First-principles data

Crystal & Space group & Case & Theory & Remark & Result & measured \\
\hline
orthorhombic Ta3AlC & Cmcm, #63 & - & OFR2 & doubtful: it includes the strain energy of another functional's geometry & formation energy per atom -0.50 eV atom⁻¹ & - \\
CaF2-type PtAl2 & - & -3.6% strain along [001], no Poisson relaxation & DFT-LDA & - & calculated energy band gap 0.00 eV & unstrained PtAl2 (Fm-3m): band gap 0 eV (a metal, no gap) \\
orthorhombic LaNi2PC & Cmcm, #63 & - & r2SCAN meta-GGA & without LO-TO splitting & ω_max(Γ) 655 cm⁻¹ & - \\
cubic TiRu3 & Pm-3m, #221 & - & optB88-vdW & - & lowest zone-centre optic mode frequency (negative when imaginary) 129.2 cm⁻¹ & - \\
tetragonal Ag2CuPS4 & I-4, #82 & - & DFT (PBEsol) & without LO-TO splitting & ω_max(Γ) 467 cm⁻¹ & - \\
rhombohedral ordered Rb2Se0.5Te0.5 & R-3m, #166 & -2.4% isotropic strain within the (11-20) plane & DFT (PBEsol) & without LO-TO splitting & ω_max(Γ) 111 cm⁻¹ & - \\
monoclinic ordered ZnS0.6Se0.4 & Cm, #8 & - & r²SCAN+D4 & - & average volume per atom 20.6 A^3/atom & - \\
FrPtH & Cmcm & - & BEEF-vdW & - & average electron effective mass 0.44 mₑ & - \\
kesterite Cu2ZnGeTe4 & - & -0.5% isotropic strain within the (110) plane & DFT (PBEsol) & - & calculated energy band gap 0.00 eV & - \\
LiYPdSi & F-43m & - & DFT (PBEsol) & - & average volume per atom 16.2 A^3/atom & - \\
tetragonal YInGa2N4 & I-4, #82 & - & HLE17 & - & reciprocal of the direction-averaged inverse hole effective mass 1.465 mₑ & - \\
trigonal LaAgCdP2 & P3m1, #156 & - & r2SCAN meta-GGA & - & reciprocal of the direction-averaged inverse hole effective mass 0.281 mₑ & - \\
orthorhombic TiNbC2 & Pmm2, #25 & - & DFT (PBEsol) & - & average volume per atom 11.0 A^3/atom & - \\
C6H4ClNO2 & P1 & at 3 GPa & HSE06+D3(BJ) & - & average volume per atom 9.6 A^3/atom & C6H4ClNO2 (P1) at ambient pressure: volume 11.08 Å³/atom (90 K, diffraction) \\
cubic RuTe2 & Pa-3, #205 & pressure: 2 GPa & r2SCAN meta-GGA & without LO-TO splitting & ω_max(Γ) 236 cm⁻¹ & RuTe2 (Pa-3) at ambient pressure: highest zone-centre phonon 247 cm⁻¹ (single crystal, 80 K, far-infrared reflectance peak) \\
wurtzite BP & P6_3mc, #186 & uniaxial strain ε = -1.2% along [0001] & HISS & - & calculated minimum direct band gap 3.988 eV & BP (F-43m): smallest direct gap 4.25 eV (film, photo- and electroreflectance) \\
PbCdSnS3 & P3m1 & +1.5% biaxial strain in the (0001) plane & SevenNet-0 (machine-learned potential) & - & ΔE vs. the undeformed cell 2.424 meV per atom; mean biaxial stress (tension positive) 1.055 GPa & - \\
orthorhombic ScGaO3 & Pcca, #54 & - & MACE-MPA-0+D3(BJ) (machine-learned potential) & - & lowest zone-centre optic mode frequency (negative when imaginary) 80.31 cm⁻¹ & - \\
Al2Se5 & I4/m & -0.5% biaxial strain in the (001) plane & DFT (PBEsol) & - & ΔE vs. the undeformed cell 0.249 meV per atom; mean biaxial stress (tension positive) -0.263 GPa & - \\
orthorhombic ordered In0.8Ga0.2P0.2As0.8 & Imm2, #44 & uniaxial strain ε = -0.8% along [010] & HSE06 hybrid DFT & - & calculated minimum direct band gap 0.627 eV; ΔE vs. the undeformed cell 0.486 meV per atom; uniaxial tensile stress (negative in compression) -0.730 GPa & - \\
orthorhombic FrNiH & Cmcm, #63 & - & PET-MAD-S 1.6 (machine-learned potential) & - & average volume per atom 24.6 A^3/atom & - \\
rhombohedral SrSb2HfO6 & R3, #146 & - & DFT (PBEsol) & - & c33 21.68 GPa; c44 15.71 GPa; Poisson's ratio (Hill) 0.224; polycrystalline longitudinal sound velocity 2.945 km/s; speed of sound (shear waves, polycrystal) 1.756 km/s; θD from the mean sound velocity 225.3 K & - \\
tetragonal ScTiCo4Al2 & P4/mmm, #123 & - & DFT (PBEsol) & - & net magnetization 0.04 Bohr magnetons per atom & - \\
Cs2KInBr2Cl2 & P2/m & - & HSE06 hybrid DFT & doubtful: it includes the strain energy of another functional's geometry & E_mix (ref. Cs2KInBr4 and Cs2KInCl4, both P2/m) 8.934 meV per atom & - \\
tetragonal ordered ZrIn0.5Al0.5 & P4/mmm, #123 & -0.5% isotropic strain within the (100) plane & TASK & - & electronic density of states near the Fermi level (within about 0.2 eV) 0.573 states/eV per atom; average Fermi velocity 4.631 10⁵ m/s & - \\
rhombohedral BaLuTe2 & R-3m, #166 & - & r2SCAN meta-GGA & - & ab-plane ρ × λ 20.64 10⁻¹⁶ Ω m²; product of resistivity and electron mean free path along the c direction 26.18 10⁻¹⁶ Ω m² & - \\
tetragonal ordered In0.75Al0.25As & I-42m, #121 & - & DD-RSH-CAM & - & calculated energy band gap 0.92 eV & - \\
monoclinic Mg2SnPbS2Se2 & Cm, #8 & uniaxial strain ε = -1% along [001] & PBE0-1/3 & - & calculated energy band gap 2.52 eV & - \\
triclinic CaReBr5Cl & P1, #1 & constrained to the CaMnBr5Cl lattice & r2SCAN meta-GGA & - & calculated energy band gap 1.47 eV & - \\
triclinic Ag2ScGaSSe3 & P1, #1 & - & HISS & - & average volume per atom 25.4 A^3/atom & - \\
Mn2FeAl & P4/mmm & - & HSE06 hybrid DFT & doubtful: it relaxed to a cell whose proportions differ from the given one's by over 8% & c13 68.58 GPa; c33 140.8 GPa; c44 97.80 GPa; max. atomic spin moment ms 4.075 μB; Poisson's ratio (Hill) 0.204; polycrystalline longitudinal sound velocity 5.782 km/s & - \\
monoclinic ordered PbZnSe1.5Te0.5 & C2, #5 & - & MACE-MPA-0 (machine-learned potential) & without LO-TO splitting & ω_max(Γ) 180 cm⁻¹ & - \\